CrAg3Te4 [Imm2] by DFT-PBEsol → net moment 0.25 μB/atom
tetragonal NbCu8 [I4/mmm, no. 139] by PET-OMat-S (machine-learned potential) → volume 12.7 Å³/atom
tetragonal AuZnAs [P-42m, no. 111] by MACE-MPA-0 (machine-learned potential) → energy of formation -0.03 eV/atom
rhombohedral Zr2IrCo3 [R-3m, no. 166] by DFT-PBEsol → energy of formation -0.50 eV/atom
YPd [Pnma] by BEEF-vdW → energy of formation -0.90 eV/atom; vs expt.: YPd (phase not stated): formation enthalpy -190 kJ/mol (298 K, high temperature calorimetry)
tetragonal ordered InSb2O4Br0.5Cl0.5 [I4/mmm, no. 139] by DFT-PBEsol → calculated band gap 0.75 eV
hexagonal U2Zr [P6/mmm, no. 191] by PET-OMat-S (machine-learned potential) → volume 21.0 Å³/atom
monoclinic La4As2SSe2 [C2/m, no. 12], +1% uniaxial strain along [010] by DFT-r2SCAN → longest distance from S to its first shell of neighbours 2.852 Å, mean transverse strain -0.170 %
orthorhombic V3Al [Cmcm, no. 63] by DFT-HSE06 → density of states within about 0.2 eV of the Fermi level 0.261 states/eV per atom, shear modulus (Hill average) 81.81 GPa, Young's modulus (Hill average) 212.9 GPa, Poisson's ratio (Hill average) 0.301, longitudinal speed of sound in a polycrystal 7.221 km/s, transverse speed of sound in a polycrystal 3.851 km/s
trigonal BaAl2Sn2O8 [P-3, no. 147] by DFT-r2SCAN → density 4.096 g/cm³, mean distance to the nearest neighbour 1.845 Å, lattice constant a 5.602 Å, lattice constant c 8.304 Å, mean distance from the Sn site to its 4 nearest neighbours 1.946 Å
orthorhombic Fe4Co4PtNi [Amm2, no. 38] by SevenNet-l3i5 (machine-learned potential) → bulk modulus 226 GPa
SrOsF6 [R-3] by r2SCAN-L (remark: doubtful: it includes the strain energy of another functional's geometry) → energy of formation -2.63 eV/atom
Mn2AuCuN [P4/mmm] by PET-OMat-S (machine-learned potential) → shear modulus (Hill average) 58.05 GPa, Young's modulus (Hill average) 150.3 GPa, Poisson's ratio (Hill average) 0.295, longitudinal speed of sound in a polycrystal 4.397 km/s, transverse speed of sound in a polycrystal 2.372 km/s, elastic Debye temperature 340.8 K
orthorhombic VCrB4 [Pmma, no. 51] by HSE12s (remark: doubtful) → volume 7.8 Å³/atom
Pb3YTe4 [Cmmm] by PET-OMAD-S (machine-learned potential) (remark: doubtful: it relaxed to a cell whose proportions differ from the given one's by over 8%) → shear modulus (Hill average) 14.71 GPa, Young's modulus (Hill average) 39.20 GPa, Poisson's ratio (Hill average) 0.333, longitudinal speed of sound in a polycrystal 2.746 km/s, transverse speed of sound in a polycrystal 1.374 km/s, elastic Debye temperature 143.8 K
orthorhombic HfO2 [Pmn21, no. 31] by DFT-HSE06 → volume 11.1 Å³/atom; vs expt.: HfO2 (P21/c): volume 11.53 Å³/atom (diffraction)
tetragonal Zr2Co2Ag [P4/mbm, no. 127] by PET-OMat-S (machine-learned potential) → elastic constant C44 48.44 GPa, Poisson's ratio (Hill average) 0.345, longitudinal speed of sound in a polycrystal 4.777 km/s, transverse speed of sound in a polycrystal 2.326 km/s, elastic Debye temperature 305.8 K
trigonal RhSn4 [P3121, no. 152], at 2 GPa by DFT-r2SCAN → volume 22.8 Å³/atom
orthorhombic ordered Ta0.5Nb0.5Pd2 [Cmmm, no. 65] by DFT-PBEsol → lowest optical phonon at the zone centre (negative if imaginary) -25.86 cm⁻¹
CaLa2ZrO6 [R-3] by DFT-HSE06 → calculated band gap 5.95 eV
tetragonal Zn2SiS4 [I-42d, no. 122] by DFT-r2SCAN → energy of formation -0.79 eV/atom
stannite Cu2ZnGeSe4, +0.75% biaxial strain in the (110) plane by DFT-r2SCAN → volume 22.0 Å³/atom; vs expt.: unstrained Cu2ZnGeSe4 (I-42m): volume 21.73 Å³/atom (diffraction)
orthorhombic IF5 [Cmc21, no. 36], +1% biaxial strain in the (001) plane by HSE06+D3 → longest distance from F to its first shell of neighbours 1.913 Å, strain normal to the (001) plane -0.548 %
V6CrRu [Cmmm] by BEEF-vdW → density of states within about 0.2 eV of the Fermi level 1.113 states/eV per atom
tetragonal SrNiMnGe2 [I-4m2, no. 119], -0.5% biaxial strain in the (110) plane by GAM (remark: doubtful) → energy relative to the unstrained cell 0.569 meV/atom, mean in-plane stress, positive in tension -0.615 GPa
monoclinic Pd4Co3Sn2 [C2/m, no. 12] by DFT-PBEsol → mean distance from the Co site to its 12 nearest neighbours 2.720 Å
rhombohedral TiIn2AlO6 [R3, no. 146] by DFT-PBEsol → net moment 0.07 μB/atom
chalcopyrite AgGaSe2 [I-42d, no. 122], +2.25% shear strain between [110] and [001] by DFT (LDA) (remark: doubtful: the gap is so narrow that the bands may be inverted) → hole mass (harmonic mean over directions) 0.092 m_e
MoIr3 [P63/mmc] by DFT-r2SCAN (remark: doubtful) → density of states within about 0.2 eV of the Fermi level 0.645 states/eV per atom
trigonal Ca2Al2Se5 [P-3m1, no. 164] by rev-vdW-DF2 → volume 26.0 Å³/atom
tetragonal K5AgO2Te [P4/mmm, no. 123] by PET-MAD-S 1.6 (machine-learned potential) → lowest optical phonon at the zone centre (negative if imaginary) 61.09 cm⁻¹
monoclinic SO2 [Cc, no. 9] by PBEsol+D3(BJ) → calculated band gap 2.82 eV